Formula & Space group & System & Method & Remark & Result & expt. \\
\hline
monoclinic Bi5SbSeTe8 & #8 & 2D form, number of layers: 1 & PBE+D3(BJ) & - & calculated smallest direct gap 1.149 eV & - \\
B2 ScCu & Pm-3m & Ta substituting for Sc, 1 in 16 & DFT-PBE & - & substitution energy 1.35 eV & - \\
orthorhombic Ti2Ni2GeSi(100) surface & #31 & t_film = 5.5 Å & DFT-PBE & doubtful: it includes the strain energy of another functional's geometry & surface energy 2.39 J/m² & - \\
rhombohedral CoCuSi4 & #166 & - & DFT-PBEsol & - & volume 13.5 Å³ per atom & - \\
wurtzite boron phosphide(10-10) surface & #186 & t_film = 11.0 Å & DFT (LDA) & - & ionization potential 5.19 eV & - \\
cubic aluminum phosphide & - & - & WC & - & calculated band gap 1.45 eV & band gap 2.45 eV (zincblende, 298 K, indirect) \\
orthorhombic InGa3Sb2As2 & #38 & - & PET-OMat-S (machine-learned potential) & - & bulk modulus 48 GPa & - \\
θ-Al2Cu & I4/mcm & (101) surface, 9.4 Å film & vdW-DF-cx & - & work function 4.40 eV & - \\
trigonal SiSn(11-20) surface & #156 & 6.4-Å-thick slab passivated with hydrogen & DFT-PBE & - & electron affinity 3.52 eV & - \\
wurtzite cadmium telluride(11-20) surface & - & t_film = 9.4 Å & DFT-PBE & - & surface energy 0.17 J/m² & - \\
orthorhombic IrRuRh3NiAl6 & #69 & - & DFT-PBE & - & density 8.533 g/cm³; mean distance to the nearest neighbour 2.563 Å; lattice constant a 6.042 Å; lattice constant b 8.406 Å; lattice constant c 25.21 Å; mean distance from Ru to its 8 nearest neighbours 2.593 Å & - \\
tetragonal K3TaO8 & #121 & neutral vacant oxygen site (Va(O)) (5-fold site), 24-atom simulation cell, with respect to the elemental phases & DFT (r2SCAN) & - & formation energy -0.09 eV & - \\
Hg3SeTe2 & I-4m2 & (100) surface, 4.5 Å film & DFT (r2SCAN) & - & surface energy 0.13 J/m² & - \\
rhombohedral AgLiCl2(10-10) surface & #166 & t_film = 8.6 Å & DFT-PBEsol & - & electron affinity 3.96 eV & - \\
cubic lithium(110) surface & #225 & t_film = 6.1 Å & DFT-PBEsol & - & mean distance to the nearest neighbour 2.996 Å; distance between the film's outermost nuclei 4.579 Å; shortest distance between two atoms 2.996 Å & - \\
tetragonal ZrTi2N3(110) surface & #139 & t_film = 6.5 Å & DFT-PBE & - & work function 2.60 eV & - \\
trigonal Ga2AlP3 & #156 & neutral vacant aluminum site (Va(Al)) (site 1 of 2), 36-atom simulation cell, with respect to the elemental phases & DFT-PBE & - & formation energy 4.94 eV & - \\
cubic LiAg2Cd(110) surface & #225 & t_film = 4.6 Å & r2SCAN+D4 & - & work function 3.73 eV & - \\
rhombohedral nickel oxide & #166 & neutral vacant oxygen site (Va(O)), 28-atom host supercell & RPBE & - & calculated widest gap near the Fermi level 0.572 eV; calculated gap between filled and empty levels 0.572 eV & undoped NiO (R-3m): band gap 4.0 eV (powder, O K-edge x-ray emission and absorption) \\
orthorhombic GaAl2AsSb2(010) surface & #44 & t_film = 6.4 Å & DFT-PBE & - & electron affinity 4.77 eV & - \\
fluorite calcium fluoride(111) surface & - & t_film = 12.6 Å & r2SCAN+D4 & - & surface energy 0.55 J/m² & surface energy 0.45 J/m² ((111) face, 298 K) \\
orthorhombic Ge2PBr & #31 & - & HSE06@PBE & - & calculated band gap 1.54 eV & - \\
monoclinic SrHfZn4Sb4 & #10 & indium-for-zinc substitution (In(Zn)) (7-fold site), In doping level: 12.5% & DFT-PBEsol & - & lattice constant a 6.863 Å; lattice constant b 4.935 Å; lattice constant c 7.000 Å; mean distance from the doped site to its 7 nearest neighbours 3.007 Å; change in volume per atom 2.662 % & - \\
InAlBi2 & Amm2 & (010) surface, 9.1 Å film & DFT-PBEsol & - & surface energy 0.47 J/m² & - \\